Simulation summary

crystal	space group	case	observed	method	result
calcium metaborate-I	-	compare: structure	formation enthalpy -2031 kJ/mol, or -3.0071 eV/atom (298 K)	BEEF-vdW	formation energy in BEEF-vdW -2.738 eV per atom; spread of the formation energy over BEEF-vdW's ensemble 0.255 eV per atom; spread of the energy above the lower structure in its try's report 22 meV per atom; share of the ensemble in which it lies below the lower structure in its try's report 68 %
VOF3	P21/c	-	-	r2SCAN+rVV10	energy of formation -2.89 eV per atom
platinum(IV) sulfide	C2/m, #12	-	PtS2 (P-3m1): band gap 0.95 eV	HSE06 with spin-orbit coupling	theoretical band gap 0.41 eV
Cs2NaVTe4	C2	-	-	r2SCAN+rVV10	volume 41.8 Å³ per atom
NiCr2O4	Fd-3m	-	saturation moment per atom 0.043 μB (spinel)	DFT (PBE)	net moment 0.57 μB per atom
α-NaMnO2	C2/m	-	-	DFT (PBE)	net moment 0.00 μB per atom
YVO3	Pnma, #62	-	volume 11.14 Å³/atom (diffraction)	hybrid DFT (HSE06)	volume 11.2 Å³ per atom
Ag4ZrS4	I-42m, #121	-	-	HSEsol	net moment 0.00 μB per atom
Ba7Rh2O11	I4/mmm, #139	-	-	DFT (r2SCAN)	density 6.52 g/cm³; energy above competing phases 12 meV/atom; cohesive energy 5.15 eV/atom; states at Fermi level 0.26 per eV per atom
lutetium cobalt oxide	Cmcm, #63	-	LuCoO3 (Pnma): volume 10.01 Å³/atom (diffraction)	r2SCAN+U	volume 9.8 Å³ per atom
NaNbS6	Cc, #9	-	-	DFT (r2SCAN)	energy of formation -0.77 eV per atom
Tl2ScInTe4	I-42m, #121	-	-	hybrid DFT (HSE06)	theoretical band gap 1.40 eV
CsNaH2	I-42d	-	-	DFT (r2SCAN)	theoretical band gap 3.70 eV
ilmenite sodium metaantimonate	R-3, #148	-	volume 12.92 Å³/atom (diffraction)	hybrid DFT (HSE06)	volume 13.1 Å³ per atom
CaTa2O4	Pnnm	-	-	DFT (r2SCAN)	density 8.87 g/cm³; energy above competing phases 83 meV/atom; cohesive energy 7.04 eV/atom
LaPtH6	R-3m	-	-	DFT (r2SCAN)	energy of formation -0.42 eV per atom